Calculated properties

* Cd4SSe3 in R3m, #160: evGW@r2SCAN computed smallest direct gap 1.695 eV
* SrTiF6 in Fm-3m, #225: DFT (PBEsol) computed smallest direct gap 4.950 eV
* 6H-SiC in P6_3mc, #186, external pressure of 2.5 GPa: DD-RSH-CAM computed smallest direct gap 4.395 eV; vs experiment: SiC (3C, F-43m) at ambient pressure: smallest direct gap 6.0 eV (298 K)
* B2CSe in I-42d: DFT (PBEsol) computed smallest direct gap 0.576 eV
* NaLaSe2 in R-3m, #166: DSH computed smallest direct gap 4.020 eV
* Ga2Al3P2Bi3 in R3m, #160: PBEsol0 computed smallest direct gap 0.623 eV
* CdMg4S4Se in I-4m2, #119, biaxial ε∥ = -4.5%, (110) plane: hybrid DFT (HSE06) computed smallest direct gap 3.593 eV
* Ba2GeO4 in I4/mmm: evGW0@r2SCAN computed smallest direct gap 5.157 eV
* SrCa2S3 in P-3m1, #164: DFT (LDA) computed smallest direct gap 3.088 eV
* Cd5Se3Te2 in Imm2: hybrid DFT (HSE06) computed smallest direct gap 1.139 eV; vs experiment: CdSe0.6Te0.4 (hexagonal, P63mc): band gap 1.55 eV (film, optical absorption)
* KLiSO4 in F-43m, #216: B1WC computed smallest direct gap 6.598 eV
* Na2Li2CaP2 in R-3m, #166, -0.8% strain applied along the [1-100] axis: RS-DDH computed smallest direct gap 2.179 eV
* LiScAuTl in F-43m, #216: DFT (r2SCAN) computed smallest direct gap 1.033 eV
* Ge3TiO8 in Pmmm: DFT (PBEsol) computed smallest direct gap 1.285 eV
* K2NaAuO in P4/mmm: r2SCANh computed smallest direct gap 1.749 eV
* Pd2Cl5F3 in Cm, #8, biaxial ε∥ = -2.4%, (001) plane: hybrid DFT (HSE06) computed smallest direct gap 1.270 eV